Formula & Symmetry & Case & Functional & Remark & Result & expt. \\
\hline
tetragonal Ta$_{4}$N$_{5}$ & I4/m & - & MACE-MPA-0 (machine-learned potential) & - & formation energy per atom -1.13 eV atom⁻¹ & - \\
cubic BaSnO$_{3}$ & - & Nb$_{Ba}$ defect, site fraction 1/8 & PBEsol & - & theoretical width of the largest electronic gap close to E$_{F}$ 0.930 eV; theoretical energy gap between occupied and unoccupied states 0.000 eV & undoped BaSnO3 (cubic perovskite, Pm-3m): band gap = 3.17 eV (single crystal, 5 K, optical absorption) \\
orthorhombic Rb$_{2}$PdO$_{2}$ & Immm & (010) slab, 6.1 Å slab & HSE06 & - & E$_{vac}$ − E$_{VBM}$ 1.69 eV & - \\
wurtzite-stannite Cu2ZnGeS4 & Pmn21 & P substituting for S (site 1 of 3), 1 in 16 & HSE06 & - & theoretical width of the largest electronic gap close to E$_{F}$ 1.468 eV; theoretical energy gap between occupied and unoccupied states 0.000 eV & undoped Cu2ZnGeS4 (orthorhombic, Pmn21): band gap = 2.0 eV \\
InGa6AlN8 & F-43m & neutral Al-on-Ga antisite, 32-atom cell & r2SCAN & - & average outward displacement of the defect's nearest neighbors -0.053 Å; maximum host-atom displacement 0.054 Å & - \\
monoclinic Ag$_{2}$CdP$_{2}$S$_{6}$ & C2/c & - & r2SCAN+D3(BJ) & - & formation energy per atom -0.46 eV atom⁻¹ & - \\
tetragonal CaMgSi$_{2}$P$_{4}$ & I-4 & - & r2SCAN & doubtful & m$_{e}$* 0.31 mₑ & - \\
Ta2NbWC3 & R3m & - & vdW-DF-C09 & - & density of electronic states g(E) within roughly 0.4 eV on either side of the Fermi level 0.379 states/eV per atom & - \\
monoclinic HfSnS$_{4}$ & C2/c & isolated sheet, 1 layer thick & r2SCAN+rVV10 & - & hole conductivity effective mass (directional harmonic mean) 0.464 mₑ & - \\
Pt3B2 & R-3c & - & MS-B86bl & - & formation energy per atom -0.23 eV atom⁻¹ & - \\
tetragonal Rh$_{2}$NiAl$_{3}$ & P4/mmm & - & OFR2 & - & volume per atom 12.7 Å³ per atom & - \\
tetragonal Hf$_{2}$Zr$_{2}$Ni$_{3}$As$_{8}$ & P-4m2 & Pb$_{As}$ defect (site 4 of 4), 6.25% Pb doping & PBEsol & - & density of electronic states g(E) within roughly 0.4 eV on either side of the Fermi level 0.487 states/eV per atom & - \\
AuAl & P-6m2 & In substituting for Al, 8.33% In & r2SCAN & - & unit-cell parameter a 3.941 Å; cell length c 2.815 Å; ⟨d$_{NN}$⟩ (dopant site, 8-fold coordination) 2.813 Å; relative change in volume per atom 1.655 % & - \\
trigonal Ag$_{2}$RhBr$_{6}$ & P-31m & isolated sheet, layer count 2 & HSE06+D3(BJ) & - & work function Φ 6.93 eV & - \\
rhombohedral YNiCuZn & R3m & - & PBEsol & - & volume per atom 16.4 Å³ per atom & - \\
monoclinic Sr$_{2}$ZnNAs & P2$_{1}$/m & (010) slab, 4.0 Å slab & PBEsol & - & surface formation energy 0.87 J m-2 & - \\
rhombohedral Ca$_{4}$AuAg$_{2}$In & R-3m & - & r2SCAN & - & density of electronic states g(E) within roughly 0.4 eV on either side of the Fermi level 0.535 states/eV per atom & - \\
cubic SrIrSi & P2$_{1}$3 & As$_{Si}$ defect, site fraction 1/8 & r2SCAN & - & density of electronic states g(E) within roughly 0.4 eV on either side of the Fermi level 0.529 states/eV per atom & - \\
α-BiFeO$_{3}$ & - & - & revTPSS & - & theoretical width of the largest electronic gap close to E$_{F}$ 1.220 eV; theoretical energy gap between occupied and unoccupied states 1.220 eV & - \\
tetragonal FePt$_{2}$ & I4/mmm & (001) slab, 5.7 Å slab & MEAM (force field) & - & surface formation energy 2.25 J m-2 & - \\
macedonite (PbTiO$_{3}$) & - & Hf$_{Pb}$ defect, site fraction 1/8 & HSE06 & doubtful: it includes the strain energy of another functional's geometry & ΔE$_{sub}$ -2.13 eV & - \\
triclinic Hf$_{7}$Nb$_{12}$Mo$_{2}$W$_{7}$C$_{21}$ & P1 & middle dopant pair & rev-vdW-DF2 & - & density of electronic states g(E) within roughly 0.4 eV on either side of the Fermi level 0.329 states/eV per atom & - \\
orthorhombic Ga$_{3}$AlP$_{3}$As & Pmm2 & - & HSE06 & - & theoretical VBM–CBM gap 2.13 eV & - \\
tetragonal Ti$_{2}$W & I4/mmm & (110) slab, 13.5 Å slab & PBEsol & - & density of electronic states g(E) within roughly 0.2 eV on either side of the Fermi level 1.599 states/eV per atom & - \\